Task: estimate the HSE06 result for SrCoRuO5 (P2_1/c, No. 14).
Answer: calculated band gap 2.0 eV

Task: estimate the DD-r2SCANH with spin-orbit coupling result for BaAg2GeS4 (I-42m, No. 121).
Answer: calculated band gap 2.1 eV
In the lab, it shows a band gap of 2.12 eV (tetragonal).

Q: What does HSE06 give for Rb2CN2 (C2/m, No. 12)?
A: The calculated band gap is 4.2 eV.

Task: estimate the HSE06 result for zircon-type ScVO4 (I4_1/amd, No. 141).
Answer: calculated band gap 4.2 eV
In experiments on it, the optical gap is 3.49 eV (77 K, lowest band of the luminescence excitation spectrum).

Task: estimate the r2SCAN+rVV10 result for Cu2MgSiSe4 (Pmn2_1, No. 31).
Answer: calculated band gap 1.4 eV

Task: estimate the GW (G0W0@HSE06) result for Ca2BiF (P21/c).
Answer: calculated band gap 2.0 eV

Q: What does r2SCANh give for ScInS3 (I4_1/amd, No. 141)?
A: The calculated band gap is 2.5 eV.

Q: What does HSE06 give for SiPN3 (P2_1, No. 4)?
A: The calculated band gap is 5.8 eV.

Q: What does GW (G0W0@r2SCAN) give for Y2(SeO3)2(SeO4) (C2/c, No. 15)?
A: The calculated band gap is 7.1 eV.

Q: What does HSE06 give for PbSiF6 (R-3m, No. 166)?
A: The calculated band gap is 7.7 eV.

Task: estimate the HSE06 result for BaGa4Se7 (Pc, No. 7).
Answer: calculated band gap 2.6 eV
Experiment gives BaGa4Se7 (Pc) a band gap of 2.64 eV.

Task: estimate the HSE06 result for RhPS (P213).
Answer: calculated band gap 2.2 eV

Task: estimate the r²SCAN result for Ba2LuNbO6 (Fm-3m, No. 225).
Answer: calculated band gap 3.5 eV

Q: What does r2SCAN+U give for perovskite InCrO3?
A: The calculated band gap is 2.0 eV.

Task: estimate the HSE06 result for ordered Mg0.5Cd0.5SnAs2 (I-4, No. 82).
Answer: calculated band gap 0.8 eV

Q: What does r²SCAN give for NaCaP (F-43m, No. 216)?
A: The calculated band gap is 2.2 eV.

Task: estimate the HSE06 result for K2AlH4F (P4/mmm).
Answer: calculated band gap 3.1 eV

Task: estimate the HSE06 result for Te2O5 (P2_1, No. 4).
Answer: calculated band gap 3.2 eV

Task: estimate the HSE06 result for Na2GaH5 (I4_1/amd, No. 141).
Answer: calculated band gap 5.0 eV

Q: What does HSE06 give for La3GdO (P4/mmm, No. 123)?
A: The calculated band gap is 0.0 eV.

Task: estimate the HSE06 result for Li4BaSb2 (R-3m, No. 166).
Answer: calculated band gap 1.0 eV

Q: What does HSE06 give for Cs2Ba2O3 (P21/c)?
A: The calculated band gap is 2.9 eV.

Task: estimate the HSE06 with spin-orbit coupling result for NaGaTe2 (I4/mcm, No. 140).
Answer: calculated band gap 0.8 eV

Q: What does r²SCAN give for Ti3Sb (I4/mcm, No. 140)?
A: The calculated band gap is 0.0 eV.
In the lab, Ti3Sb (phase not stated) shows a band gap of 0 eV (a metal, no gap).

Q: What does HSE06 give for Li2B2O4(OH)4 (P21/c)?
A: The calculated band gap is 6.1 eV.

Task: estimate the r2SCAN+rVV10 result for wurtzite LiBr (P63mc).
Answer: calculated band gap 5.6 eV
Experimentally, LiBr (NaCl structure, Fm-3m) has a band gap of 7.95 eV.

Q: What does HSE06 give for ScCrTeO6 (P-31c, No. 163)?
A: The calculated band gap is 4.2 eV.

Q: What does r²SCAN give for Ho4PdGa12 (Im-3m, No. 229) (remark: 4f levels left out)?
A: The calculated band gap is 0.0 eV.

Task: estimate the HSE06 result for SrCa2(CO3)3 (P31c, No. 159).
Answer: calculated band gap 6.5 eV

Task: estimate the HSE06 result for orthorhombic Ba2SiO4 (Pnma).
Answer: calculated band gap 6.4 eV

Q: What does r²SCAN give for β-Ca3Al2N4?
A: The calculated band gap is 3.0 eV.

Q: What does r2SCAN+U give for Fe3O4 (Cmcm, No. 63)?
A: The calculated band gap is 1.1 eV.